DFT results

Formula	Symmetry	System	Theory	Remark	Cell volume per atom [Å3/atom]	lab value
tetragonal BaMgO₂	P4/nmm	-	DFT-r2SCAN	-	15.0	-
LuMnRuGe2	I-4m2	-	MACE-MPA-0 (machine-learned potential)	-	16.9	-
Hf2Ni4ZnGa	P312	-	PET-OMat-S (machine-learned potential)	-	14.4	-
WAlO4	C2/m	+1.2% biaxial strain in the (001) plane	DFT-r2SCAN	-	10.1	unstrained WAlO4 (C2/m): volume = 9.78 Å³/atom (diffraction)
tetragonal In₉SnBi₂	P4/mmm	-1% equibiaxial strain in (001)	DFT-PBEsol	-	26.6	-
C4O2Se4	P21/c	at 1.5 GPa	rVV10	-	17.4	-
rhombohedral BaCa₆	R-3	-	PET-OMat-S (machine-learned potential)	-	44.6	-
orthorhombic CaZrSe₃	Pnma	-	DFT-PBEsol	-	23.9	-
monoclinic Zr₃PdNi₃P₄	Pm	-	PET-OMat-S (machine-learned potential)	-	15.4	-
trigonal Sn₅SiGe₆	P3m1	-3% equibiaxial strain in (0001)	DFT-PBEsol	-	26.1	-
cubic CoRu₂Sb	Fm-3m	-	DFT-PBEsol	-	14.2	-
NaMgSb	P4/nmm	+2% uniaxial strain along [110]	DFT-PBEsol	-	27.2	unstrained NaMgSb (P4/nmm): volume = 27.57 Å³/atom (diffraction)
CsInBiH	P3m1	-2% biaxial strain in the (0001) plane	BLYP	-	37.0	-
rhombohedral Ir₃Te₄	R-3m	-0.8% equibiaxial strain in (11-20)	PET-OMat-S (machine-learned potential)	-	23.7	-
Co3CuAl4	P4/mmm	+2.4% uniaxial strain along [100]	MACE-MPA-0 (machine-learned potential)	-	12.0	-
hexagonal YNaO₂	P6₃/mmc	-	DFT-r2SCAN	-	17.0	YNaO2 (C2/c): volume = 13.62 Å³/atom (diffraction)
Pd8Al	I4/mmm	at 1.5 GPa	mBEEF	-	14.4	-
Ni2In-type SrH₂	-	-	vdW-DF3-opt2	-	13.4	SrH2 (Pnma): volume = 14.93 Å³/atom (293 K, diffraction)
La2Zr2O7	Fd-3m	-2% biaxial strain in the (001) plane	DFT-HSE06	-	13.9	unstrained La2Zr2O7 (Fd-3m): volume = 14.35 Å³/atom (diffraction)
tetragonal Cu₈Ga	I4/mmm	-	DFT-PBEsol	-	11.6	-
cubic TiV₄Nb	F-43m	-	DFT-PBEsol	-	14.5	-
trigonal TaMo₃Se₆Te₂	P3m1	-	r2SCAN+D3(BJ)	-	22.0	-
Mg2Be2S3Te	Pmmm	-	DFT-PBEsol	-	16.9	-
tetragonal Sr₂Rh₂GeSi	P4mm	-3% equibiaxial strain in (001)	DFT (LDA)	doubtful: it relaxed to a cell whose proportions differ from the given one's by over 8%	22.2	-